| crystal | symmetry | system | lab value | theory | remark | result |
|---|---|---|---|---|---|---|
| ScTeBr | C2/m | - | - | HSE06+D3(BJ) | - | theoretical E$_g$^dir 2.433 eV; direction-averaged hole mass m$_h$ (harmonic mean) 0.492 m0 |
| Ag$_2$Al$_2$SSe$_3$ | C2 | - | - | DFT (LDA) | - | theoretical E$_g$^dir 1.171 eV |
| Cd$_5$BeS$_4$Se$_2$ | Pmm2 | - | - | SevenNet-0 (machine-learned potential) | - | Hill shear modulus 15.52 GPa; polycrystalline Young's modulus (Hill) 42.34 GPa; ν$_{VRH}$ 0.364; longitudinal wave speed c$_L$ in a polycrystal 3.913 km s⁻¹; transverse acoustic velocity v$_T$ in polycrystalline form 1.811 km s⁻¹; Debye temperature from elastic wave velocities 207.5 K |
| CsK$_3$Cl$_4$ | Cmmm | - | - | DFT-PBEsol | - | Hill shear modulus 8.72 GPa; polycrystalline Young's modulus (Hill) 22.36 GPa; ν$_{VRH}$ 0.282; longitudinal wave speed c$_L$ in a polycrystal 3.421 km s⁻¹; transverse acoustic velocity v$_T$ in polycrystalline form 1.886 km s⁻¹ |
| In$_2$Ga$_3$AlAs$_6$ | Pmm2 | - | - | DFT-r2SCAN | - | lattice parameter a 4.105 Å; b 12.34 Å; unit-cell parameter c 5.826 Å; ρ 5.152 g/cc; mean nearest-neighbour (NN) spacing 2.488 Å |
| SnHfO$_3$ | R3m | - | - | DFT-HSE06 | - | theoretical band gap E$_g$ 3.74 eV |
| SnO$_2$ (stannic oxide) | I4/m | - | SnO2 (tetragonal, P42/mnm): formation enthalpy = -577.63 kJ/mol, or -1.9956 eV/atom (298 K) | DFT (LDA) | doubtful: it includes the strain energy of another functional's geometry | E$_f$ -1.95 eV/atom |
| InB3Sb4 | Cm | - | - | HISS | doubtful | theoretical band gap E$_g$ 0.26 eV |
| Cu$_2$InGaTe$_4$ | I$\bar{4}$ | - | - | r2SCAN+D3(BJ) | doubtful | total (electronic + ionic) dielectric constant 13.6 |
| Hg4SSe3 | P-43m | - | - | DFT-r2SCAN | - | cell volume per atom 28.8 Å³ per atom |
| monoclinic Ba$_2$BiSbO$_6$ | - | ε_[100] = +2%, uniaxial | - | rVV10 | - | theoretical band gap E$_g$ 1.55 eV |
| Li2BaSrP2 | Imm2 | - | - | DFT (LDA) | - | direction-averaged hole mass m$_h$ (harmonic mean) 0.237 m0; Hill shear modulus 35.76 GPa; polycrystalline Young's modulus (Hill) 86.15 GPa; maximum zone-centre phonon frequency ω$_{max}$ of the modelled cell 431.2 cm^-1; mixing energy relative to LiBaP and LiSrP in the P63/mmc structure 11.84 meV/atom; ν$_{VRH}$ 0.205 |
| In$_4$BiSb$_3$ | P$\bar{4}$3m | ε_[001] = +2.4%, uniaxial | - | vdW-DF2 | - | strain-induced change in total energy 1.628 meV/atom; uniaxial stress σ (positive in tension) 0.594 GPa |
| NiAu$_3$ | I4/mmm | - | - | DFT-r2SCAN | - | ρ(300 K) 3.4 uOhm cm |
| Li$_2$MgZnAs$_2$ | P$\bar{4}$m2 | - | - | DFT (LDA) | doubtful | effective mass of electrons 0.15 m0 |
| Ag$_6$Zn | C2/m | - | - | DFT-HSE06 | - | density of states N(E) averaged over approximately E$_F$ ± 0.2 eV 0.248 states/eV per atom |
| TlMgBiBr$_6$ | P312 | - | - | DFT (LDA) | - | bulk modulus K 22 GPa |
| rhombohedral barium bismuth oxide | - | - | BaBiO3 (monoclinic distorted perovskite, C2/m): highest zone-centre phonon = 570 cm⁻¹ (Raman scattering) | DFT-PBEsol | without LO-TO splitting | highest Γ-point phonon frequency 480 cm^-1 |
| HfZnAl$_2$ | P4/mmm | - | - | revTPSS | - | density of states N(E) averaged over approximately E$_F$ ± 0.2 eV 0.252 states/eV per atom; Fermi-surface average of v$_F$ 8.294 10⁵ m/s |
| Tl$_2$TeCl$_2$Br$_4$ | I4/m | - | - | DFT-PBEsol | without LO-TO splitting | highest Γ-point phonon frequency 256 cm^-1 |
| MgCdZn$_2$S$_4$ | R3m | uniaxial [11$\bar{2}$0] strain of -3.6%, laterally clamped | - | DFT-r2SCAN | - | strain-induced change in total energy 9.324 meV/atom; uniaxial stress σ (positive in tension) -3.910 GPa |
| LiO (dilithium peroxide) | P4$_2$/mnm | ε_[100] = -0.8%, uniaxial | - | AM05 | - | lowest ω$_{opt}$(Γ) (< 0 if imaginary) 104.1 cm^-1 |
| ScO$_2$ (scandium dioxide) | P$\bar{1}$ | - | - | DFT-HSE06 | - | density of states N(E) averaged over approximately E$_F$ ± 0.2 eV 0.108 states/eV per atom |
| Ta$_2$IrCo$_3$ | R$\bar{3}$m | - | - | PBEsol+DMFT | - | largest long-lived d-shell local moment in the paramagnetic state 0.414 Bohr magnetons; maximum instantaneous local moment of a d shell 1.518 Bohr magnetons; mass enhancement factor 1.486 |